{"compound": "Ta3W2Pt5", "space_group": "P4/mmm", "method": "DFT (LDA)", "remark": "doubtful", "density of states within about 0.2 eV of the Fermi energy [states/eV per atom]": 0.708}
{"compound": "Hf6CoBi2", "space_group": "P-62m", "system": "+1.5% biaxial strain in the (0001) plane", "lab value": "unstrained Hf6CoBi2 (P-62m): a = 7.778, c = 3.626 Å (polycrystal, powder XRD)", "method": "DFT-PBE", "lattice parameter a [Å]": 7.982, "cell length c [Å]": 3.586, "crystallographic density D_x [g cm⁻³]": 12.99, "nearest-neighbor distance averaged over all atoms [Å]": 2.850, "min. Hf–1NN distance [Å]": 2.593, "maximum distance from Hf to its first-shell neighbors [Å]": 3.586}
{"compound": "orthorhombic KYSn2O6", "space_group": "Amm2", "method": "LAK", "m_e* [m₀]": 0.26}
{"compound": "orthorhombic HfZr2Ni3", "space_group": "Amm2", "system": "+2.4% uniaxial strain along [100]", "method": "PET-OMat-S (machine-learned potential)", "average volume per atom [A^3/atom]": 16.6}
{"compound": "ferroelectric lithium tantalate", "space_group": "R3c", "system": "-0.8% uniaxial strain along [0001]", "method": "r²SCAN+SOC", "E_strain [meV per atom]": 0.500, "σ (uniaxial, tension positive) [GPa]": -1.893}
{"compound": "tetragonal AgSn2", "space_group": "I4/mmm", "method": "DFT-PBEsol", "average volume per atom [A^3/atom]": 22.7}
{"compound": "SrZrO2Te", "space_group": "P4/mmm", "method": "DFT-PBEsol", "remark": "without LO-TO splitting", "highest-frequency Γ mode without LO–TO splitting [cm^-1]": 327}
{"compound": "CrMnNi2As2", "space_group": "P-62m", "method": "DFT-PBEsol", "lattice parameter a [Å]": 6.096, "cell length c [Å]": 7.136, "crystallographic density D_x [g cm⁻³]": 8.116, "nearest-neighbor distance averaged over all atoms [Å]": 2.373, "min. Mn–1NN distance [Å]": 2.486, "maximum distance from Mn to its first-shell neighbors [Å]": 2.801}
{"compound": "cubic VRh3", "space_group": "Pm-3m", "system": "+1.6% uniaxial strain along [001]", "lab value": "unstrained VRh3 (Pm-3m): volume 13.55 Å³/atom (diffraction)", "method": "DFT-PBEsol", "average volume per atom [A^3/atom]": 13.4}
{"compound": "trigonal GaB2N2P", "space_group": "P3m1", "system": "at 8 GPa", "method": "DFT-PBEsol", "hole effective mass (harmonic mean over directions) [m₀]": 0.370}
{"compound": "rhombohedral MgZnO2", "space_group": "R3m", "system": "+0.8% biaxial strain in the (0001) plane", "method": "DFT-PBEsol", "ε_⊥ (normal to the (0001) plane) [%]": -0.598}
{"compound": "rhombohedral SnGeSi6", "space_group": "R3m", "method": "GFN1-xTB (tight binding)", "average volume per atom [A^3/atom]": 23.2}
{"compound": "trigonal TiSiC2", "space_group": "P3m1", "system": "-1% uniaxial strain along [0001]", "method": "DFT-PBEsol", "computed energy band gap [eV]": 1.14}
{"compound": "hexagonal WMoS4", "space_group": "P-6m2", "system": "+1% biaxial strain in the (0001) plane", "method": "GFN1-xTB (tight binding)", "remark": "doubtful: it relaxed to a cell whose proportions differ from the given one's by over 8%", "average volume per atom [A^3/atom]": 17.6}
{"compound": "rhombohedral Mo4Te3", "space_group": "R-3m", "method": "PBE+D3(BJ)", "density of states within about 0.2 eV of the Fermi energy [states/eV per atom]": 0.793}
{"compound": "monoclinic Nb4AlSiC2", "space_group": "Pm", "system": "at 20 GPa", "method": "DFT-PBEsol", "density of states within about 0.2 eV of the Fermi energy [states/eV per atom]": 0.372}
{"compound": "rhombohedral GeS (germanium monosulfide)", "space_group": "R3m", "method": "DFT-PBE", "remark": "without LO-TO splitting", "highest-frequency Γ mode without LO–TO splitting [cm^-1]": 217}
{"compound": "rhombohedral barium titanium oxide", "system": "+3% biaxial strain in the (0001) plane, other dimensions held", "method": "DFT-PBE", "E_strain [meV per atom]": 18.82, "⟨σ_∥⟩ (tension positive) [GPa]": 6.685}
{"compound": "tetragonal In2PAs", "space_group": "P-4m2", "method": "HSE06@PBE", "computed energy band gap [eV]": 0.77}
{"compound": "monoclinic Pd4GeSi3", "space_group": "Pm", "system": "-1% uniaxial strain along [100]", "method": "DFT-PBE", "maximum distance from Ge to its first-shell neighbors [Å]": 2.839, "avg. transverse strain ε_T [%]": 0.369}
{"compound": "tetragonal CdHgTe2", "space_group": "P4/mmm", "system": "+0.75% uniaxial strain along [001]", "method": "DFT (LDA)", "lattice parameter a [Å]": 4.203, "cell length c [Å]": 5.995, "crystallographic density D_x [g cm⁻³]": 8.909, "nearest-neighbor distance averaged over all atoms [Å]": 2.972, "min. Cd–1NN distance [Å]": 2.972, "maximum distance from Cd to its first-shell neighbors [Å]": 2.998}
{"compound": "hexagonal AuCuAl2O4", "space_group": "P-6m2", "system": "at 9 GPa", "method": "LAK", "computed energy band gap [eV]": 1.62}
{"compound": "tetragonal NaCuSe", "space_group": "P4/nmm", "lab value": "volume 19.11 Å³/atom (diffraction)", "method": "PBE+D3(BJ)+U", "average volume per atom [A^3/atom]": 18.1}
{"compound": "orthorhombic Mn2Fe3", "space_group": "Fmmm", "method": "MACE-MPA-0 (machine-learned potential)", "G_VRH [GPa]": 77.05, "Hill-averaged Young's modulus [GPa]": 184.7, "Poisson's ratio from the Hill-averaged bulk and shear moduli": 0.198, "longitudinal sound velocity v_l (polycrystalline) [km/s]": 4.985, "speed of sound (shear waves, polycrystal) [km/s]": 3.058, "Debye temperature from elastic constants [K]": 449.4}
{"compound": "rhombohedral InGaSe2", "space_group": "R3m", "method": "PBE+D3(BJ)", "lowest zone-center optical phonon frequency (negative if imaginary) [cm^-1]": 48.11}
{"compound": "rhombohedral PbSc2B2O7", "space_group": "R32", "method": "DFT-PBE", "remark": "doubtful", "m_e* [m₀]": 1.95}
{"compound": "monoclinic MoReSe4", "space_group": "Cm", "method": "rev-vdW-DF2", "average volume per atom [A^3/atom]": 20.3}
{"compound": "trigonal InGaPAs", "space_group": "P3m1", "system": "-2.4% biaxial strain in the (0001) plane", "method": "DFT-PBEsol", "average volume per atom [A^3/atom]": 23.2}
{"compound": "demicheleite-(Br) (bismuth sulfide bromide)", "system": "+1.2% uniaxial strain along [010]", "method": "PET-OMat-S+D3(BJ) (machine-learned potential)", "E_strain [meV per atom]": 0.574, "σ (uniaxial, tension positive) [GPa]": 0.542}
{"compound": "trigonal Ir7Ge2Si2", "space_group": "P3m1", "method": "DFT (LDA)", "heat of formation [eV/atom]": -0.13}
{"compound": "trigonal In3PAs2", "space_group": "P3m1", "lab value": "In3PAs2 (alloy, F-43m): band gap 0.7 eV (0 K, transmission edge and photoluminescence)", "method": "HSE03", "computed energy band gap [eV]": 0.53}
{"compound": "CsSb2Se4", "space_group": "P-1", "method": "DFT-PBEsol", "lattice parameter a [Å]": 6.465, "unit cell dimension b [Å]": 7.088, "cell length c [Å]": 9.669, "crystallographic density D_x [g cm⁻³]": 5.490, "nearest-neighbor distance averaged over all atoms [Å]": 2.713, "min. Cs–1NN distance [Å]": 3.561}